{"formula": "CsCl-type LiAg", "sg": "Pm-3m", "case": "+2% uniaxial strain along [110], other dimensions held", "xc": "PBEsol", "density of states within about 0.2 eV of the Fermi level [states/eV per atom]": 0.294, "energy relative to the unstrained cell [meV/atom]": 1.416, "uniaxial stress, positive in tension [GPa]": 1.681}
{"formula": "cubic cesium lead bromide", "observed": "CsPbBr3 (orthorhombic perovskite, Pnma): bulk modulus 17.5 GPa (300 K, high-pressure synchrotron powder XRD)", "xc": "CHGNet 0.3.0 (machine-learned potential)", "bulk modulus [GPa]": 19}
{"formula": "Mg2TiSiO6", "sg": "R3", "case": "P = 9 GPa", "xc": "RPBE", "calculated band gap [eV]": 3.49}
{"formula": "PbGeBi2", "sg": "R3m", "xc": "rev-vdW-DF2", "density [g/cm³]": 8.426, "mean distance to the nearest neighbour [Å]": 2.917, "lattice constant a [Å]": 3.938, "lattice constant c [Å]": 30.71, "mean distance from the Bi site to its first shell of neighbours [Å]": 2.795}
{"formula": "LiAuTa2O6", "sg": "R3", "case": "on the lattice of LiAgTa2O6", "xc": "PBEsol", "remark": "doubtful", "electron effective mass [electron masses]": 1.16}
{"formula": "Cd4Se3S", "sg": "Pm-3m", "case": "+2% biaxial strain in (001), no Poisson relaxation", "xc": "rSCAN", "calculated band gap [eV]": 0.00}
{"formula": "indium(I) chloride", "sg": "I4/mmm", "xc": "rev-vdW-DF2", "hole mass (harmonic mean over directions) [m_e]": 0.621}
{"formula": "nickel tungstate", "sg": "Cmmm", "case": "AFM stacking of FM (110) layers", "xc": "rev-vdW-DF2", "density [g/cm³]": 8.046, "mean distance to the nearest neighbour [Å]": 1.936}
{"formula": "WRuIr2", "sg": "Pmm2", "case": "+1% uniaxial strain parallel to [001]", "xc": "CHGNet 0.3.0 (machine-learned potential)", "energy relative to the unstrained cell [meV/atom]": 0.675, "uniaxial stress, positive in tension [GPa]": 1.567}
{"formula": "tin carbide", "sg": "R-3m", "xc": "PBE", "volume [Å³ per atom]": 17.1}
{"formula": "cubic FeZrF6", "xc": "PBE", "density of states within about 0.2 eV of the Fermi level [states/eV per atom]": 0.793, "spin polarisation near the Fermi level [%]": -100, "largest spin moment on one atom [μB]": 3.608}
{"formula": "K3W4O12", "sg": "Im-3m", "case": "+1% uniaxial strain parallel to [001]", "xc": "PBEsol", "density [g/cm³]": 7.335, "mean distance to the nearest neighbour [Å]": 2.072, "shortest distance from O to its first shell of neighbours [Å]": 1.941, "longest distance from O to its first shell of neighbours [Å]": 1.963, "mean transverse strain [%]": -0.133}
{"formula": "Ba2ZrNbO6", "sg": "P4/mmm", "case": "-4.5% uniaxial strain parallel to [001]", "xc": "PBE", "density of states within about 0.2 eV of the Fermi level [states/eV per atom]": 0.208, "energy relative to the unstrained cell [meV/atom]": 27.61, "uniaxial stress, positive in tension [GPa]": -14.15}
{"formula": "WC-type tantalum arsenide", "case": "ε_biax = +1.5% in the (0001) plane", "xc": "PBE", "density of states within about 0.2 eV of the Fermi level [states/eV per atom]": 0.164, "mean Fermi velocity [10⁵ m/s]": 3.719, "energy relative to the unstrained cell [meV/atom]": 5.491, "mean in-plane stress, positive in tension [GPa]": 3.351}
{"formula": "BiYO2Te", "sg": "I4mm", "case": "+2.4% uniaxial strain parallel to [100]", "xc": "PBE+D3(BJ)", "volume [Å³ per atom]": 19.6}
{"formula": "Mn2PtNi9", "sg": "P4/mmm", "xc": "MACE-MPA-0 (machine-learned potential)", "shear modulus (Hill average) [GPa]": 95.30, "Young's modulus (Hill average) [GPa]": 245.7, "elastic constant C11 [GPa]": 281.2, "elastic constant C12 [GPa]": 154.4, "elastic constant C13 [GPa]": 150.4, "elastic constant C33 [GPa]": 272.8}